According to hybrid DFT (HSE06), Na4Cd4As3P in P-43m has a V/N of 23.0 A^3/atom.
According to hybrid DFT (HSE06), chalcopyrite BeSiN2 in I-42d has a V/N of 8.3 A^3/atom. As measured, BeSiN2 (Pna21) has a volume of 8.36 Å³/atom (diffraction).
At the SevenNet-l3i5 (machine-learned potential) level, La₃Pd in Pnma shows a V/N of 32.1 A^3/atom.
According to MACE-MPA-0 (machine-learned potential), GeO₁₂Si₃Zn₄ in R3 has a V/N of 9.0 A^3/atom.
At the MACE-MPA-0 (machine-learned potential) level, titanium arsenide in P2₁3 shows a V/N of 16.0 A^3/atom.
At the rev-vdW-DF2 level, S₃Se₄TeTi₂Zr₂ in Pm shows a V/N of 23.1 A^3/atom.
According to PET-OMAD-S (machine-learned potential), Al₂As₄GaIn₃N₂ in Cm has a V/N of 20.5 A^3/atom.
According to rVV10, PoHgSe2 in C2/m has a V/N of 29.8 A^3/atom.
According to r2SCAN+D3(BJ), AlLaZn in C2/m has a V/N of 22.6 A^3/atom.
According to SevenNet-0 (machine-learned potential), InPd₈ in I4/mmm has a V/N of 16.0 A^3/atom.
At the PET-OMat-S (machine-learned potential) level, Ca2RhIn3 in P63/mmc shows a V/N of 23.9 A^3/atom.
At the PET-OMat-S (machine-learned potential) level, CrV₃W in C2/m shows a V/N of 13.6 A^3/atom.
At the PET-OMat-S (machine-learned potential) level, In₂Pd₂RhSnY₃ in Amm2 shows a V/N of 21.8 A^3/atom.
According to hybrid DFT (HSE06), Fe₄Ga₄HfIr₄Ti₂Zr in I4̄2m has a V/N of 13.9 A^3/atom.
According to DFT (PBEsol), Y4PdCu2Zn in R-3m has a V/N of 20.7 A^3/atom.
According to r2SCAN+D3(BJ)-ATM, Y3ScAg2 in P4/mmm has a V/N of 25.2 A^3/atom.
According to PET-MAD-S 1.6 (machine-learned potential), Mo₄TaW₂ in I4mm has a V/N of 16.1 A^3/atom.
According to DFT (r2SCAN), In₃Li₄ScTe₈ in C2/m has a V/N of 27.1 A^3/atom.
According to DFT (r2SCAN), AlCa₆Ga in I4/mmm has a V/N of 33.7 A^3/atom.
At the SevenNet-0 (machine-learned potential) level, disilicon dinitride oxide in Cmc2₁ shows a V/N of 12.2 A^3/atom. As measured, it has a volume of 11.82 Å³/atom (diffraction).
At the DFT (PBEsol) level, BaSrTe2 in R3m shows a V/N of 38.9 A^3/atom.
At the DFT (PBEsol) level, cristobalite-type germania in P4₁2₁2 shows a V/N of 14.9 A^3/atom. When GeO2 (P42/mnm) is measured, the volume is 9.22 Å³/atom (diffraction).
According to DFT (PBEsol), GaPd₂Sr₂ in Fdd2 has a V/N of 23.5 A^3/atom.
According to PET-OMat-S+D3(BJ) (machine-learned potential), Br₂Cl₃IPt₂ in Cc has a V/N of 26.6 A^3/atom.
At the DFT (PBEsol) level, CaO₆RuZn₃ in R3̄c shows a V/N of 12.1 A^3/atom.
According to PBEsol+D3(BJ)+SOC, STeW in R3m has a V/N of 19.5 A^3/atom.
At the DFT (r2SCAN) level, CuIn in P4/mmm shows a V/N of 17.0 A^3/atom.
At the hybrid DFT (HSE06) level, InKTe₂ in I4/mcm shows a V/N of 35.4 A^3/atom. When InKTe2 (I4/mcm) is measured, the volume is 33.53 Å³/atom (diffraction).
At the DFT (r2SCAN) level, PbS₅SeSn₅ in P1 (remark: doubtful: it relaxed to a cell whose proportions differ from the given one's by over 8%) shows a V/N of 26.8 A^3/atom.
At the DFT (PBEsol) level, Pd2Ni3GeSi3 in Amm2 shows a V/N of 12.8 A^3/atom.
At the EAM (force field) level, AuPt₃ in P4/mmm shows a V/N of 16.2 A^3/atom.
According to DFT (r2SCAN), Ba4AgP in P2/m has a V/N of 51.1 A^3/atom.